{"compound": "GeHfO3", "space_group": "Pm-3m, #221", "method": "HSE06", "calculated energy gap [eV]": 2.59}
{"compound": "Al5GaAs6", "space_group": "Pmm2, #25", "method": "GW (G0W0 from PBE)", "calculated minimum direct band gap [eV]": 1.925}
{"compound": "SnGa3Cu2", "space_group": "Cmmm, #65", "method": "PBEsol", "ΔH_f [eV per atom]": 0.10}
{"compound": "Lu2CCl2", "space_group": "R-3m, #166", "system": "under uniaxial strain of +2% in the [1-100] direction", "method": "revPBE0", "calculated minimum direct band gap [eV]": 2.603}
{"compound": "SnHfS4", "space_group": "P2/m, #10", "system": "cell parameters taken from SnPtS4", "method": "SCAN", "DOS within ~0.2 eV of E_F [states/eV per atom]": 0.029}
{"compound": "Co2YB2", "space_group": "I4/mmm, #139", "method": "LDA", "DOS within ~0.2 eV of E_F [states/eV per atom]": 0.320}
{"compound": "GaPt2Fe", "space_group": "I4/mmm, #139", "method": "r2SCAN", "DOS within ~0.2 eV of E_F [states/eV per atom]": 0.377, "average band velocity magnitude at E_F [10⁵ m/s]": 5.820, "spin polarization ratio near the Fermi energy [%]": -43.07, "highest spin moment of any atom [μB]": 3.214}
{"compound": "BeO", "space_group": "Fm-3m, #225", "method": "PBEsol", "calculated energy gap [eV]": 8.29, "experimental value": "BeO (wurtzite, P63mc): band gap 10.6 eV"}
{"compound": "CuCa4O5", "space_group": "I4/m, #87", "method": "PBEsol+DMFT", "largest paramagnetic-state d-shell local moment at long times [μB]": 0.929, "max. instantaneous d moment [μB]": 0.967}
{"compound": "InAu2Gd2", "space_group": "P4/mbm, #127", "method": "PET-OMat-S (machine-learned potential)", "bulk modulus B_0 [GPa]": 69}
{"compound": "CrS", "space_group": "P63/mmc", "method": "PBEsol+DMFT", "largest paramagnetic-state d-shell local moment at long times [μB]": 2.846, "max. instantaneous d moment [μB]": 3.216}
{"compound": "Pd3V", "space_group": "Pm-3m, #221", "system": "-0.5% (001) biaxial strain", "method": "r2SCAN-L", "DOS within ~0.2 eV of E_F [states/eV per atom]": 0.974, "spin polarization ratio near the Fermi energy [%]": 75.15, "highest spin moment of any atom [μB]": 1.531, "strain energy E_s [meV per atom]": 0.078, "avg. in-plane stress (+ = tension) [GPa]": -1.185}